gallium monotelluride, neutral V_Ga defect in a sheet, in the tellurium-rich limit, using a cell of 36 atoms; RPBE (remark: doubtful: it includes the strain energy of another functional's geometry); defect formation energy 1.4 eV
elemental tantalum(001) in Im-3m, No. 229, 4.9-Å-thick slab; rVV10; computed Eg 0.0 eV [observed: bulk Ta (Im-3m): band gap = 0 eV (a metal, no gap)]
Cs2GeCl6 in Fm-3m, neutral Cs interstitial, 36-atom cell; DFT (LDA) (remark: doubtful); total magnetization of the cell 0.000 μ_B; maximum site-projected spin moment 0.000 μ_B
Ag2In3 in P-3m1, No. 164; DFT-PBEsol (remark: without LO-TO splitting); highest optical phonon frequency at Γ 138 cm-1
CuI in P3m1, sheet, 2 layers; DFT (LDA); ionization potential (IP) 5.0 eV [observed: CuI (F-43m): ionisation energy = 5.2 eV]
TaNbRu2 in P4/mmm, No. 123; DFT-PBEsol; DOS near EF (about ±0.2 eV) 0.874 states/eV per atom
TiPt2Te2Se4, two-dimensional crystal; DFT-PBEsol (remark: doubtful); E_vac − E_CBM 4.3 eV
LaIrGe3(100) in I4mm, No. 107, 4.4-Å-thick slab; optB88-vdW (remark: doubtful: it includes the strain energy of another functional's geometry); surface energy per unit area 1.0 J m⁻²
rock salt barium monotelluride(110) in Fm-3m, No. 225, 12.3-Å-thick slab; MACE-MPA-0 (machine-learned potential); surface energy per unit area 0.5 J m⁻²
Sn2Pt2S3Se5 in Pm, sheet, 1 layer; rVV10; cleaving energy 0.4 J m⁻²
AlGa5P2As4 in P1, No. 1; DFT-r2SCAN; effective mass of electrons 0.11 mₑ
Co2NiSi6(100) in I4/mmm, No. 139, 5.6-Å-thick slab; WC (remark: doubtful: it includes the strain energy of another functional's geometry); surface energy per unit area 1.9 J m⁻²
α-lanthanum disulphide in P21/c, No. 14, P_S defect (next to 5 La), site fraction 1/16; WC; computed HOMO-LUMO gap 0.000 eV
Hf2TiS6 in C2/m, sheet, 2 layers; rev-vdW-DF2; hole effective mass (harmonic mean over directions) 0.233 mₑ
InGa3P2As2 in Fmm2, No. 42; DFT-PBE; ω_max(Γ) of the simulation cell 334.8 cm-1; mixing enthalpy with respect to P-4m2 In2PAs and P-4m2 Ga2PAs 11.92 meV atom⁻¹
Mg3ZnO4(110) in P4/mmm, No. 123, 8.5-Å-thick slab; DFT-r2SCAN; ionization potential (IP) 5.0 eV
BiSb3S3Te3 in Cm, No. 8, two-dimensional crystal, thickness 1 layer; GLLB-SC; computed lowest direct bandgap 1.687 eV
Ti2Mo2CN3 in Imm2, (100) surface, 4.3 Å film; DFT (LDA); DOS near EF (about ±0.2 eV) 0.655 states/eV per atom
GeHf4SnN8 in Pm, No. 6; DFT-r2SCAN (remark: doubtful: it includes the strain energy of another functional's geometry); mixing enthalpy with respect to Pm GeSn5N8 and Pm GeHf5N8 4.082 meV atom⁻¹
wurtzite GaN in P63mc, (10-10) surface, 5.5 Å film; r2SCAN+D4; computed Eg 2.3 eV [observed: bulk GaN (hexagonal, P63mc): band gap = 3.44 eV (298 K)]
BaPbHfSnO6 in I-4, No. 82; optB86b-vdW (remark: doubtful: it includes the strain energy of another functional's geometry); mixing enthalpy with respect to I-42m BaPbHf2O6 and I-42m BaPbSn2O6 -18.05 meV atom⁻¹
SiGe3O8 in C2, No. 5; DFT-PBE; low-frequency dielectric constant 5
Ti4CN3 in Cmmm; DFT-PBE; DOS near EF (about ±0.4 eV) 0.372 states/eV per atom
2-manganese tetraphosphide(010), 16.1-Å-thick slab; MACE-MPA-0 (machine-learned potential); surface energy per unit area 0.8 J m⁻²